| Formula | Space group | Case | expt. | Theory | Remark | Result |
|---|---|---|---|---|---|---|
| SnSi3C4 | P-43m | - | - | PET-OMAD-S (machine-learned potential) | - | aggregate compressional wave velocity VP 9.238 km/s; transverse elastic wave velocity in the polycrystal 5.673 km/s; θD from elastic constants 824.1 K |
| Ga5InTe6 | Cm, #8 | - | - | r²SCAN+D3(BJ) | - | unit-cell parameter a 17.74 angstrom; unit-cell edge length b 4.121 angstrom; cell parameter along the c axis 10.70 angstrom; crystallographic density Dx 5.420 g/cm3; average distance from each atom to its closest neighbor 2.576 angstrom; conventional unit cell angle β 105.7 degrees |
| AlGaIn2O6 | Cm, #8 | - | - | DFT-PBE | doubtful | mh* (harmonic average over directions) 0.715 mₑ |
| monoclinic indium monoselenide | C2/m, #12 | 2D slab, number of layers: 1 | InSe (layered, R3m): electron affinity 4.45 eV (few layers) | HSE06@PBE | - | conduction band minimum below the vacuum level 3.44 eV |
| Al3GaN4 | Pm-3m, #221 | substitutional carbon impurity at the nitrogen site (next to 6 Al), on 1 of 16 sublattice sites | - | DFT-PBEsol | - | unit-cell parameter a 4.112 angstrom; mean dopant-site bond length (CN = 6) 2.054 angstrom; volume change per atom 0.999 % |
| rock-salt potassium chloride (001) | Fm-3m, #225 | d_slab = 12.5 Å | KCl (Fm-3m): ionisation energy 8.6 eV (slow-electron absorption) | DFT-PBEsol | - | ionization energy 6.24 eV |
| C2HfSi (11-20) | P3m1, #156 | d_slab = 8.3 Å | - | DFT-PBE | - | calculated electronic band gap 0.96 eV |
| lithium metal (110) | Fm-3m, #225 | d_slab = 6.1 Å | - | DFT (LDA) | - | electronic DOS in a window of about ±0.2 eV centered on the Fermi energy 0.578 states/eV per atom |
| GaInP2 | P3m1, #156 | - | - | PET-OMat-S+D3(BJ) (machine-learned potential) | - | mean atomic volume 22.9 Å^3/atom |
| Y2RhZn | P4/mmm | neutral Rh-on-Zn antisite, 32-atom cell | - | DFT-PBE | - | electronic DOS in a window of about ±0.4 eV centered on the Fermi energy 0.660 states/eV per atom |
| LaNi2SnSi | I4mm | (100) surface, 6.4 Å film | - | DFT-PBEsol | - | electronic DOS in a window of about ±0.2 eV centered on the Fermi energy 0.798 states/eV per atom |
| SnGeO4 | Cmmm | neutral F interstitial, 24-atom cell | - | HSE06@PBE | - | calculated largest spacing between adjacent energy levels near the Fermi level 2.711 eV; calculated HOMO-LUMO energy gap ΔEHL 2.711 eV; total spin moment per cell 1 Bohr magnetons; largest atomic spin magnetic moment 0.430 Bohr magnetons |